Simulation summary

* hexagonal LaSiAsO₆ [No. 188]: DFT (r2SCAN) net moment 0.00 μB per atom
* ternary skutterudite Ge3Ir2Se3 [R-3]: r2SCAN+rVV10 volume 19.8 Å³ per atom
* orthorhombic Pd₃Cu₂O₅ [No. 66], temperature: 300: Boltzmann equation in r2SCAN+U (remark: without scattering by spins) mean lattice thermal conductivity in r2SCAN+U at 300 K 52.0 W/(m K), lattice thermal conductivity in its worst direction at 300 K by the Boltzmann equation in r2SCAN+U 41.34 W/(m K), ratio of the best direction's lattice thermal conductivity to the worst's at 300 K by the Boltzmann equation in r2SCAN+U 1.43
* tetragonal SnK₂Te₅ [No. 140]: DFT (r2SCAN) computed band gap 0.84 eV
* orthorhombic ScGe₃ (021) surface [No. 63]: DFT (r2SCAN) work function 4.73 eV
* rhombohedral TiCaB₂O₆ [No. 148], temperature: 300: Boltzmann equation in PET-MAD, on a structure that the potential relaxed and DFT didn't share of the lattice thermal conductivity that is tunnelling between modes at 300 K by the Boltzmann equation in a learned potential 4.72 %, share of the heat-carrying phonons' scattering that is by four-phonon collisions at 300 K by the Boltzmann equation in a learned potential 5.1 %, free path beyond which half of the heat is carried at 300 K by the Boltzmann equation in a learned potential 19.0 nm, lattice thermal conductivity along a at 300 K by the Boltzmann equation in a learned potential 9.71 W/(m K), lattice thermal conductivity along b at 300 K by the Boltzmann equation in a learned potential 9.71 W/(m K), lattice thermal conductivity along c at 300 K by the Boltzmann equation in a learned potential 6.36 W/(m K)
* monoclinic ZnAg₂SiS₄ (102̄) surface [No. 7]: DFT (r2SCAN) surface energy 0.45 J/m²
* Ba2Sc2GeS6 [P-1], temperature: 300: Boltzmann equation in PET-MAD, on a structure that the potential relaxed and DFT didn't share of the lattice thermal conductivity that is tunnelling between modes at 300 K by the Boltzmann equation in a learned potential 31.62 %, share of the heat-carrying phonons' scattering that is by four-phonon collisions at 300 K by the Boltzmann equation in a learned potential 8.8 %, free path beyond which half of the heat is carried at 300 K by the Boltzmann equation in a learned potential 15.7 nm, lattice thermal conductivity along a at 300 K by the Boltzmann equation in a learned potential 1.01 W/(m K), lattice thermal conductivity along b at 300 K by the Boltzmann equation in a learned potential 0.84 W/(m K), lattice thermal conductivity along c at 300 K by the Boltzmann equation in a learned potential 0.96 W/(m K)
* trigonal ZnCdO₂ [No. 156]: AMSET without the carriers' screening of phonons (r2SCAN's bands fitted to HSE06's, with spin-orbit coupling) share of polar phonons in the pure crystal's scattering of holes at 600 K 84 %, ratio of the best axis's peak power factor with holes at 600 K by AMSET to the worst axis's at that doping 1.2, peak power factor with holes at 600 K by AMSET along the best axis 8.8 μW/(cm K²), conductivity with 10¹⁹ holes per cm³ at 600 K by AMSET 4 S/cm, mobility with 10¹⁹ holes per cm³ at 600 K by AMSET 2 cm²/(V s)
* tetragonal AuCdAgGeTe₄ (116) surface [No. 82]: DFT (r2SCAN) surface energy 0.32 J/m²
* triclinic GaCsSBr₂ [No. 2]: hybrid DFT (HSE06) energy of formation -1.33 eV per atom
* orthorhombic strontium tellurite (SrTeO₃) [No. 58]: r2SCANh volume 19.6 Å³ per atom [experiment: SrTeO3 (C2): volume 17.89 Å³/atom (295 K, diffraction)]